## anatase HfO2 (I41/amd)
PBE results
remark: without LO-TO splitting
highest optical phonon frequency at Γ: 636 cm⁻¹
expt.: HfO2 (P21/c): highest zone-centre phonon = 773 cm⁻¹ (Raman scattering)

## MgScPtSi (P6$_{3}$mc), -4.5% uniaxial strain along [1-100]
PET-MAD-S 1.6 (machine-learned potential) results
strain energy: 18.68 meV/atom
longitudinal stress in uniaxial tension (+) or compression (−): -7.881 GPa

## ZrTaCN (P4/mmm)
PBEsol results
K$_{0}$: 297 GPa

## YPb$_{2}$TaO$_{6}$ (Amm2), +3% uniaxial strain along [010]
PET-OMAD-S (machine-learned potential) results
softest optical mode frequency at q = 0 (negative if unstable): 41.48 cm⁻¹

## AlBNP (P3m1), -1% biaxial strain in the (0001) plane
PBE results
strain along the (0001) plane normal: 0.287 %

## ordered Hf$_{0.25}$Ti$_{0.75}$O$_{2}$ (P2), +0.75% biaxial strain in the (001) plane
PBE results
length of lattice vector a: 4.706 angstrom
lattice parameter b: 5.672 angstrom
c-axis length: 4.977 angstrom
theoretical density: 5.626 g/cc
mean nearest-neighbor separation: 1.907 angstrom
minimum distance from O to its nearest neighbors: 1.869 angstrom

## MoFeB2 (Pmc21)
r2SCAN results
magnetic moment: 0.58 μB/atom

## YScV$_{2}$Si$_{4}$S$_{4}$ (I4mm), +2.4% biaxial strain in the (001) plane
RPBE results
average DOS within approximately ±0.4 eV of the Fermi level: 0.477 states/eV per atom

## HfWSi$_{2}$O$_{8}$ (C2/m)
PBE+D3(BJ) results
mean atomic volume: 12.3 Å^3/atom

## SnGeSi$_{4}$O$_{12}$ (C2), +2% biaxial strain in the (001) plane
PBE results
remark: doubtful
hole effective mass (harmonic mean over directions): 3.382 m0

## CaSnO2 (R3m)
PBE results
softest optical mode frequency at q = 0 (negative if unstable): 127.3 cm⁻¹
average high-frequency dielectric constant: 6.159

## ordered Ga$_{0.5}$In$_{0.5}$N (Cm)
revPBE results
remark: doubtful: it includes the strain energy of another functional's geometry
energy relative to the P3m1 ordering: -12.04 meV/atom

## YAuO$_{2}$ (P6$_{3}$/mmc), +3% biaxial strain in the (0001) plane, other dimensions held
SCAN results
calculated minimum direct energy gap: 3.018 eV

## ScGaO$_{3}$ (R32)
SevenNet-l3i5 (machine-learned potential) results
mean atomic volume: 11.0 Å^3/atom

## MnCoFe$_{2}$ (C2/m)
PBEsol results
remark: doubtful
average DOS within approximately ±0.2 eV of the Fermi level: 1.575 states/eV per atom
mean Fermi speed: 2.478 10⁵ m/s
DOS spin polarization near E$_{F}$: 1.52 %
largest single-site spin moment (m$_{max}$): 1.248 Bohr magnetons

## WVO$_{4}$ (Cmmm)
PW91 results
average DOS within approximately ±0.2 eV of the Fermi level: 0.441 states/eV per atom
DOS spin polarization near E$_{F}$: 57.48 %
largest single-site spin moment (m$_{max}$): 1.563 Bohr magnetons

## Ga7AlP3As5 (Cm), +1.6% biaxial strain in the (001) plane
PBEsol results
maximum first-shell As–neighbour separation r$_{max}$: 2.484 angstrom
strain along the (001) plane normal: -1.214 %

## MoCoNi$_{2}$ (F$\bar{4}$3m)
PBE results
mean atomic volume: 12.0 Å^3/atom

## rutile-type IrO$_{2}$
MACE-MPA-0 (machine-learned potential) results
remark: without LO-TO splitting
highest optical phonon frequency at Γ: 661 cm⁻¹
expt.: highest zone-centre phonon = 752 cm⁻¹ (rutile, Raman scattering)

## GeSb$_{2}$Se$_{4}$, 2D sheet, +1.5% biaxial strain in its plane
LDA results
remark: doubtful
E$_{vac}$ − E$_{F}$: 4.96 eV

## TaNbTe$_{5}$ (Pm), at 6 GPa
PBE results
maximum first-shell Ta–neighbour separation r$_{max}$: 2.786 angstrom
(V − V$_{0}$)/V$_{0}$: -12.93 %

## Ti3W3Al2C4 (P-3m1)
PW91 results
formation energy per atom: -0.53 eV/atom

## Cu$_{3}$TeS$_{3}$Cl (R3m), +2% biaxial strain in the (0001) plane
r2SCAN results
remark: doubtful
hole effective mass (harmonic mean over directions): 0.662 m0

## ordered In$_{0.5}$Ga$_{0.5}$Se (P6$_{3}$mc), -1.5% biaxial strain in the (0001) plane
r2SCAN+rVV10 results
mean atomic volume: 26.4 Å^3/atom

## antiperovskite Y$_{3}$InC, +2.4% biaxial strain in the (110) plane
r2SCAN results
softest optical mode frequency at q = 0 (negative if unstable): 85.39 cm⁻¹

## Mn2Ni3Au3 (P-4m2)
MACE-MPA-0 (machine-learned potential) results
K$_{0}$: 148 GPa

## Zn$_{4}$Se$_{3}$O (Cm)
MACE-MPA-0 (machine-learned potential) results
formation energy per atom: -0.82 eV/atom

## LuScAl$_{2}$O$_{6}$ (Fm$\bar{3}$m)
PBE results
hole effective mass (harmonic mean over directions): 0.678 m0

## ordered Ge$_{2.5}$Si$_{0.5}$N$_{4}$ (I$\bar{4}$), +0.5% biaxial strain in the (001) plane
PBEsol results
length of lattice vector a: 6.833 angstrom
c-axis length: 6.701 angstrom
theoretical density: 5.342 g/cc
mean nearest-neighbor separation: 1.816 angstrom
minimum distance from Si to its nearest neighbors: 1.763 angstrom
maximum first-shell Si–neighbour separation r$_{max}$: 1.763 angstrom

## Tl$_{2}$O, 2D sheet, +1.5% biaxial strain in its plane
r2SCAN results
mean nearest-neighbor separation: 2.553 angstrom
thickness t measured between outermost atomic centres: 3.004 angstrom
minimum distance from Tl to its nearest neighbors: 2.553 angstrom
maximum first-shell Tl–neighbour separation r$_{max}$: 2.553 angstrom

## TiMoCoNi (F$\bar{4}$3m)
PBE results
mean atomic volume: 13.0 Å^3/atom

## cubic AlP, +3% uniaxial strain along [001], other dimensions held
LAK results
calculated minimum direct energy gap: 4.056 eV
expt.: unstrained AlP (F-43m): smallest direct gap = 3.55 eV (300 K)